Relaxed structures from a DFT study of BP (F-43m) with Se on 1.56% of the P sites (6.7×10²⁰ cm⁻³); periodic array of neutral dopants, at the undoped r2SCAN lattice

They can include metastable forms, forms that only their symmetry keeps from distorting, and reference structures, such as a clean host or a free molecule. Many lattices were held, and may come from another functional.

A doped cell (64 B, 63 P and 1 Se atoms), relaxed in r2SCAN on the undoped crystal's lattice:
128
Lattice="0 9.0723 9.0723 9.0723 0 9.0723 9.0723 9.0723 0" pbc="T T T"
P 1.151 1.128 1.117
P 3.405 3.402 1.134
P 5.67 5.667 1.134
P 7.944 7.921 1.117
P 3.408 1.134 3.402
P 1.151 3.419 3.408
P 5.671 3.401 3.402
P 3.402 5.67 3.404
P 7.938 5.665 3.402
P 5.653 7.921 3.408
P 10.223 7.921 3.396
Se 7.938 10.206 3.402
B 2.274 2.267 4.535
B 6.805 2.268 4.536
B 4.537 4.535 4.535
B 6.805 6.798 4.535
B 9.137 9.008 4.601
P 5.671 1.134 5.669
P 3.405 3.404 5.672
P 7.938 3.401 5.669
P 1.136 5.673 5.672
P 5.668 5.668 5.672
P 10.206 5.667 5.67
P 3.399 7.936 5.672
P 7.932 7.921 5.687
P 12.478 7.938 5.67
P 5.653 10.2 5.687
P 10.223 10.213 5.687
P 7.944 12.491 5.687
B 4.537 2.267 6.804
B 2.268 4.536 6.804
B 6.806 4.535 6.804
B 11.341 4.537 6.805
B 4.536 6.804 6.804
B 9.077 6.798 6.811
B 13.608 6.803 6.805
B 6.805 9.074 6.81
B 11.347 9.068 6.811
B 9.071 11.339 6.81
P 7.938 1.134 7.933
P 5.668 3.404 7.936
P 10.206 3.402 7.935
P 3.402 5.67 7.938
P 7.937 5.67 7.938
P 12.474 5.67 7.938
P 1.136 7.936 7.936
P 5.668 7.936 7.941
P 10.206 7.938 7.942
P 14.743 7.938 7.935
P 3.402 10.205 7.938
P 7.938 10.206 7.944
P 12.474 10.208 7.938
P 5.67 12.475 7.942
P 10.208 12.476 7.941
P 7.94 14.743 7.938
B 6.805 2.267 9.066
B 4.536 4.536 9.072
B 9.077 4.543 9.066
B 13.608 4.537 9.072
B 2.268 6.804 9.072
B 6.806 6.805 9.073
B 11.341 6.803 9.072
B 4.537 9.074 9.073
B 9.073 9.072 9.074
B 13.602 9.068 9.066
B 6.804 11.341 9.074
B 11.34 11.339 9.073
B 9.071 13.608 9.073
P 7.932 3.419 10.19
P 5.668 5.673 10.205
P 10.206 5.673 10.206
P 3.405 7.936 10.205
P 7.938 7.939 10.207
P 12.471 7.938 10.206
P 5.671 10.206 10.207
P 10.206 10.207 10.207
P 14.726 10.213 10.19
P 7.939 12.474 10.207
P 12.472 12.476 10.205
P 10.208 14.74 10.205
B 9.137 2.333 11.276
B 6.805 4.542 11.342
B 11.347 4.543 11.336
B 4.537 6.805 11.342
B 9.073 6.806 11.34
B 13.602 6.798 11.336
B 15.812 9.008 11.276
B 2.274 9.074 11.342
B 6.805 9.073 11.341
B 11.338 9.072 11.34
B 4.538 11.341 11.34
B 9.072 11.34 11.341
B 13.602 11.339 11.342
B 6.804 13.606 11.34
B 11.34 13.608 11.342
B 9.071 15.871 11.342
P 7.938 5.676 12.474
P 5.671 7.939 12.474
P 10.206 7.939 12.475
P 7.938 10.206 12.474
P 12.469 10.206 12.474
P 10.206 12.474 12.474
P 14.726 12.491 12.468
P 12.474 14.743 12.473
B 9.071 4.542 13.607
B 6.804 6.806 13.609
B 11.34 6.805 13.607
B 4.538 9.072 13.609
B 9.072 9.073 13.608
B 13.602 9.074 13.607
B 11.338 11.341 13.609
B 9.073 13.606 13.609
B 13.602 13.615 13.613
B 11.347 15.87 13.613
B 15.812 11.405 13.673
P 7.939 7.939 14.742
P 10.206 10.206 14.742
P 12.471 12.475 14.743
P 14.743 14.746 14.743
B 9.071 6.805 15.876
B 6.804 9.072 15.875
B 11.34 9.074 15.876
B 9.073 11.341 15.875
B 13.602 11.345 15.883
B 15.872 13.615 15.883
B 9.071 9.074 18.139
B 11.347 11.345 18.138
B 15.872 15.87 18.138
